{"compound": "β-PbO2", "space_group": "P42/mnm", "system": "-0.75% uniaxial strain along [100]", "method": "r2SCAN+rVV10", "remark": "doubtful: the cells may differ in a second way, such as a distortion that only some of them made, so their differences needn't come from the stated change", "atomic volume [Å³ per atom]": 14.1, "lab value": "unstrained PbO2 (P42/mnm): volume = 13.88 Å³/atom (diffraction)"}
{"compound": "SiC", "space_group": "Imm2", "method": "GFN1-xTB (tight binding)", "lowest optical phonon frequency at Γ (imaginary shown as negative) [1/cm]": 251.6}
{"compound": "InRh₂Mn", "space_group": "R-3m", "method": "DFT (r2SCAN)", "a-axis length [Å]": 4.417, "c lattice constant [Å]": 10.84, "ρ_calc [g/cm3]": 10.21, "average nearest-neighbor distance [Å]": 2.704}
{"compound": "Mg2Cd3S4Te", "space_group": "R3m", "method": "DFT-PBEsol", "hole effective mass (harmonic mean over directions) [m0]": 0.399}
{"compound": "cinnabar (mercuric sulfide)", "system": "ε_biax = -4.5% in the (10-10) plane, all other strains zero", "method": "DD-r2SCANH", "calculated Eg [eV]": 1.81, "lab value": "unstrained HgS (α, P3121): band gap = 2.03 eV (direct)"}
{"compound": "Al₄GeSiO₁₀", "space_group": "Amm2", "method": "DFT-PBEsol", "formation energy per atom [eV/atom]": -2.74}
{"compound": "magnesium selenide", "space_group": "P4₂/mnm", "system": "-0.8% (100) biaxial strain", "method": "PBEsol+D4", "static εr": 7.0}
{"compound": "MgCo6P4", "space_group": "P-6m2", "method": "DFT-PBEsol", "ρph(300 K) in the ab plane [μΩ-cm]": 54.39, "phonon-limited resistivity along the c axis at 300 K [μΩ-cm]": 45.15, "λep": 0.322, "mean free path of electrons at 300 K [nm]": 3.726}
{"compound": "HfNbS₄", "space_group": "P-6m2", "method": "rVV10", "elastic constant C33 [GPa]": 45.99, "elastic constant C44 [GPa]": 5.34, "Poisson's ratio νH in the Hill approximation": 0.312}
{"compound": "CuK₄TlO₂S", "space_group": "P4/mmm", "method": "MACE-MPA-0 (machine-learned potential)", "lowest optical phonon frequency at Γ (imaginary shown as negative) [1/cm]": -50.38}
{"compound": "3R-tungsten disulphide", "space_group": "R3m", "system": "-1.2% axial strain in the [1-100] direction", "method": "HSE06+D3(BJ)", "calculated Eg [eV]": 1.61, "lab value": "unstrained WS2 (3R, R3m): optical gap = 2.07 eV"}
{"compound": "Ga2Al2AsSb3", "space_group": "P3m1", "system": "+2% biaxial strain in the (11-20) plane", "method": "DFT (LDA)", "atomic volume [Å³ per atom]": 27.6}
{"compound": "InLuSe₂", "space_group": "Amm2", "method": "SevenNet-0 (machine-learned potential)", "remark": "doubtful: it relaxed to a cell whose proportions differ from the given one's by over 8%; without LO-TO splitting", "ω_max(Γ) [1/cm]": 133}
{"compound": "Ca₂SbI", "space_group": "R-3m", "method": "WC", "hole effective mass (harmonic mean over directions) [m0]": 0.470}
{"compound": "AlPtTa", "space_group": "F-43m", "system": "-1.2% axial strain in the [110] direction", "method": "SevenNet-0 (machine-learned potential)", "energy difference ΔE with respect to the unstrained lattice [meV per atom]": 0.720, "σ (uniaxial, tension positive) [GPa]": -0.941}
{"compound": "RbSbO₂", "space_group": "C2/c", "method": "DFT (r2SCAN)", "remark": "without LO-TO splitting", "ω_max(Γ) [1/cm]": 620}